Computed values

LiCaGaP2 (space group I-4m2) by DFT (PBEsol) → volume 18 Å³/atom
InScY<sub>2</sub>N<sub>4</sub> (space group P2/m) by DFT (LDA) → CBM effective mass 0.25 m₀
AlGa<sub>4</sub>P<sub>5</sub> (space group R3m), under +2.25% shear between [11-20] and [1-100] by vdW-DF-C09 → directionally averaged hole effective mass (harmonic mean) 0.228 m₀, strain-induced change in total energy 1.758 meV atom⁻¹, shear stress 1.192 GPa
SnCSi2O8 (space group P3m1) by DFT (PBEsol) → ΔE<sub>f</sub> -1.9 eV/atom
C15 Bi<sub>2</sub>K by revPBE (remark: doubtful) → density of states within about 0.2 eV of the Fermi energy 0.616 states/eV per atom
LaAgO2 (space group P-6m2), -3% biaxial strain in the (0001) plane by DFT (PBE) → lattice parameter a 4.076 angstrom, cell length c 4.914 angstrom, crystal density 6.546 g/cc, mean NN distance 2.354 angstrom, distance from silver to the closest atom in its first coordination shell 2.354 angstrom, largest Ag–ligand distance in the first coordination shell 2.457 angstrom
CoCr<sub>2</sub>Na<sub>3</sub>O<sub>6</sub> (space group C2/m) by PBE+U → net magnetic moment μ 0.0 μB/atom
CdGeO<sub>2</sub>I<sub>2</sub> (space group Pmm2) by DFT (LDA) → density of states within about 0.2 eV of the Fermi energy 0.236 states/eV per atom
AlInAg<sub>2</sub>Se<sub>4</sub> (space group Ama2) by PBE+D3(BJ) (remark: doubtful: it includes the strain energy of another functional's geometry) → ΔE<sub>f</sub> -0.4 eV/atom
K2MgCrF7 (space group Imma) by DFT (r2SCAN) → calculated band gap on the k-point mesh, which may exceed the true gap (0 if below 0.1 eV) 3.19 eV
Zn<sub>2</sub>MgO<sub>3</sub> (space group Imm2), under +1.8% shear between [001] and [100] by HSE06@PBE → calculated E<sub>g</sub> 3.1 eV [lab value: Zn2MgO3 (alloy, P63mc): band gap 3.99 eV (film, optical transmission)]
cubic perovskite TiCaO<sub>3</sub>, -1% biaxial strain parallel to (001) by DFT (PBE) → crystal density 3.920 g/cc, mean NN distance 2.086 angstrom, distance from oxygen to the closest atom in its first coordination shell 1.920 angstrom, largest O–ligand distance in the first coordination shell 1.951 angstrom, perpendicular strain ε<sub>⊥</sub> along the (001) normal 0.599 % [lab value: unstrained TiCaO3 (Pnma): density 4.1 g/cm³ (293 K)]
NiPtCoFe (space group Pmmm), uniaxial strain ε = -0.5% along [010] by DFT (PBEsol) (remark: doubtful: the k-mesh, or the interpolation on it, may be too coarse) → density of states within about 0.2 eV of the Fermi energy 0.731 states/eV per atom, average v<sub>F</sub> 3.654 10⁵ m/s, spin polarisation of the electronic states near the Fermi level -39.21 %
BaPbTi2O6 (space group Pmm2) by DFT (PBEsol) → ΔE<sub>f</sub> -2.8 eV/atom
C15 Laves phase Pd<sub>2</sub>Ba (space group Fd-3m), +0.8% biaxial strain parallel to (001) by RPBE (remark: doubtful) → density of states within about 0.2 eV of the Fermi energy 0.253 states/eV per atom
Mg16EuAl12 (space group I-43m) by PBE+U → lattice parameter a 10.58 angstrom
BaTiO3 (space group Amm2) by PW91 → calculated E<sub>g</sub> 2.2 eV [lab value: BaTiO3 (P4mm): band gap 3.3 eV (n-type)]
KSbO<sub>3</sub> (space group Pnma), +2.4% biaxial strain parallel to (100) by HSE06@PBE (remark: doubtful: a single step from semilocal orbitals may not be sound here) → calculated minimum direct band gap 0.488 eV
Ni<sub>3</sub>CdO<sub>4</sub> (space group Pm-3m), +1% axial strain along [111] at fixed cross-section by DFT (PBE) (remark: doubtful) → spin polarisation of the electronic states near the Fermi level -63.19 %, largest on-site spin moment 1.664 μB
MgBr<sub>2</sub>, 2D form by DFT (PBEsol) → valence band maximum below the vacuum level 7.3 eV
ZrCoBi (space group F-43m), -1.5% uniaxial strain along [001], other dimensions held by GW (G0W0 from PBEsol) → calculated minimum direct band gap 1.850 eV
Mg2SnSiO6 (space group R3), +2.4% uniaxial strain along [0001] by PBE+D3(BJ) → volume 10 Å³/atom
Zr<sub>2</sub>GeSiO<sub>8</sub> (space group P-4m2) by GLLB-SC → calculated minimum direct band gap 8.790 eV
Nb2CaBaO6 (space group P4/mmm), -1.5% biaxial strain in the (001) plane by r2SCAN+rVV10 (remark: doubtful) → density of states within about 0.2 eV of the Fermi energy 0.241 states/eV per atom